DFT results

## FeSi-type RuSi, substitutional Al impurity at the Ru site, 25% Al
DFT-PBEsol results
a-axis length: 4.704 angstrom
mean dopant-site bond length (CN = 13): 2.687 angstrom
lattice volume change on a per-atom basis: 0.839 %

## Mg6S2Se3Te (space group P3m1), Cl substituting for Se (site 1 of 3), 1 in 12
DFT-r2SCAN results
a-axis length: 4.197 angstrom
unit-cell parameter c: 20.55 angstrom
mean dopant-site bond length (CN = 4): 2.655 angstrom
lattice volume change on a per-atom basis: 0.279 %

## hexagonal GaAl₂N₃ (space group No. 186)
DFT-PBE results
a-axis length: 3.157 angstrom
unit-cell parameter c: 15.30 angstrom

## trigonal MgZn₃O₄ (space group No. 156)
DFT-PBEsol results
a-axis length: 3.248 angstrom
unit-cell parameter c: 10.35 angstrom
calculated density: 4.996 g cm⁻³
mean nearest-neighbour distance: 1.971 angstrom
minimum distance between any two atoms: 1.960 angstrom

## tetragonal Fe₃Co₅Pt₂ (space group No. 123), substitutional Ga impurity at the Fe site (site 1 of 2), 16.7% Ga
DFT-PBE results
a-axis length: 2.793 angstrom
unit-cell parameter c: 15.82 angstrom
mean dopant-site bond length (CN = 8): 2.473 angstrom
lattice volume change on a per-atom basis: 0.265 %

## trigonal InAl₂P₂As (space group No. 156)
DFT-PBEsol results
a-axis length: 4.013 angstrom
unit-cell parameter c: 9.828 angstrom

## rutile SnO2 (space group P42/mnm), Ga substituting for Sn, 1 in 8
DFT-PBEsol results
a-axis length: 4.758 angstrom
unit-cell parameter c: 3.187 angstrom
mean dopant-site bond length (CN = 6): 2.007 angstrom
lattice volume change on a per-atom basis: -1.522 %

## D023 ZrAl₃
DFT-r2SCAN results
a-axis length: 4.000 angstrom
unit-cell parameter c: 17.23 angstrom
expt.: a = 4.011, c = 17.32 Å (ZrAl3 type (DO23))

## rhombohedral CrF₃ (space group No. 167)
DFT-r2SCAN results
a-axis length: 4.895 angstrom
unit-cell parameter c: 13.30 angstrom
expt.: a = 4.98, c = 13.22 Å (trigonal)

## rhombohedral Si₂CGe (space group No. 160), substitutional Al impurity at the Si site (3-fold site), under +0.5% of biaxial strain in the (0001) plane (on the ordered crystal's own axes), 12.5% Al
DFT-PBE results
a-axis length: 3.476 angstrom
unit-cell parameter c: 18.11 angstrom
mean dopant-site bond length (CN = 3): 2.140 angstrom
lattice volume change on a per-atom basis: 1.197 %

## perovskite BaZrS₃
DFT-PBE results
a-axis length: 7.158 angstrom
unit-cell edge length b: 10.04 angstrom
unit-cell parameter c: 7.040 angstrom
calculated density: 4.264 g cm⁻³
mean nearest-neighbour distance: 2.677 angstrom
minimum distance between any two atoms: 2.549 angstrom
expt.: a = 7.06, b = 9.981, c = 7.025 Å (on the paper's own axes)

## cubic Ni₂CuZn (space group No. 225)
DFT-PBE results
a-axis length: 5.721 angstrom
calculated density: 8.739 g cm⁻³
mean nearest-neighbour distance: 2.477 angstrom
minimum distance between any two atoms: 2.477 angstrom